Calculated properties

Within PBE+D3, MgHg2Te3 [I-4m2] is found to have a theoretical E$_{g}$ (direct) of 0.281 eV.

AlAs was studied in DFT (PBEsol), where its Voigt-Reuss-Hill Poisson ratio ν$_{VRH}$ equals 0.267, its empirically estimated Vickers hardness equals 5.996 GPa, its aggregate compressional wave velocity V$_{P}$ equals 5.807 km s⁻¹, its polycrystalline transverse sound velocity equals 3.273 km s⁻¹ and its elastic-constant Debye temperature T$_{D}$ equals 382.2 K. In the lab, it shows a Poisson's ratio of 0.3 (zincblende), a microindentation hardness of 500 kgf/mm² (sphalerite, 50 g load), a longitudinal speed of sound of 5.7 km/s (approximate, derived from GaAs/AlAs superlattice line frequencies with elastic model, along growth axis, Raman folded acoustic phonons) and a Debye temperature of 400 K (sphalerite).

beta-tin Si [I41/amd] was studied in GFN1-xTB (tight binding), where its DOS near E$_{F}$ (about ±0.2 eV) equals 0.524 states/eV per atom, its average Fermi velocity equals 8.160 10⁵ m/s and its E − E(diamond structure) equals 398.5 meV/atom.

Within DFT (r2SCAN), cubic ReO3 [Pm-3m] (-1% biaxial strain in the (111) plane) is found to have an average Fermi velocity of 9.002 10⁵ m/s, an intraband plasma frequency ω$_{p}$ (isotropic average) of 5.920 eV, a basal-plane Drude plasma energy ħω_p of 5.893 eV, a c-axis Drude plasma frequency of 5.974 eV, a (ρλ)_avg over directions of 12.79 10⁻¹⁶ Ω m² and a product of resistivity and electron mean free path in the ab plane of 12.85 10⁻¹⁶ Ω m². Experiment gives ReO3 (Pm-3m) a plasma energy of 5.5 eV (by Drude analysis of optical data, on a bulk sample). Experiment gives unstrained ReO3 (Pm-3m) a plasma energy of 5.5 eV.

GaBAs$_{2}$ [R3m] (+1.6% (0001) biaxial strain) was studied in DFT (r2SCAN), where its theoretical energy band gap equals 0.5 eV.

Within AM05, LiPN$_{2}$ [I-42d] (+1% [100] uniaxial strain) is found to have an E(ε) − E(0) of 0.480 meV/atom and a uniaxial stress σ (positive in tension) of 1.905 GPa.

Within PET-OMat-S+D3(BJ) (machine-learned potential), delafossite AgInO$_{2}$ (8 GPa) is found to have a cell volume per atom of 14 A^3/atom. Experiment gives AgInO2 (R-3m) at ambient pressure a volume of 14.63 Å³/atom (diffraction).

Cu$_{2}$O [Pn-3m] was studied in DFT (PBEsol), where its bulk elastic modulus equals 130 GPa. In experiments on it, the bulk modulus is 110 GPa (cuprite, 300 K, adiabatic).

rock salt ScS was studied in MACE-MPA-0 (machine-learned potential), where its bulk elastic modulus equals 105 GPa.

Within PET-OMAD-S (machine-learned potential), LiSbTe2 [R-3m] is found to have a ΔH$_{f}$ of -0.4 eV/atom.

Within DFT-LDA, Sr$_{2}$CaNBi [P4/mmm] (remark: doubtful: the cell and its end members may not have kept one structure) is found to have an enthalpy of mixing ΔH$_{mix}$ from the Pm-3m end members Ca$_{3}$NBi and Sr$_{3}$NBi of 15.11 meV/atom.

TiW2Al [P4/mmm] was studied in PET-OMAD-S (machine-learned potential), where its cell volume per atom equals 15 A^3/atom.